Simulation summary

According to DFT (LDA), MoAlC<sub>2</sub> [R-3m] (at 9 GPa) has a density of states within about 0.2 eV of the Fermi level of 0.351 states/eV per atom and a mean Fermi velocity of 5.120 10⁵ m/s. At the LAK level, ordered TaW<sub>0.5</sub>Mo<sub>0.5</sub>Se<sub>4</sub> [P3m1] (+1.5% uniaxial strain along [11-20]) shows a density of states within about 0.4 eV of the Fermi level of 0.320 states/eV per atom. At the DFT (PBEsol) level, Zn<sub>2</sub>MgO<sub>3</sub> [P6<sub>3</sub>mc] shows an energy relative to the P3m1 order with 33% unlike pairs of 0.290 meV/atom. At the DFT (r2SCAN) level, V<sub>2</sub>HgP<sub>4</sub>O<sub>14</sub> [P-1] (-3% biaxial strain in the (010) plane) shows a volume of 11.8 Å³/atom. Measurements on unstrained V2HgP4O14 (P-1) find a volume of 12.29 Å³/atom (diffraction).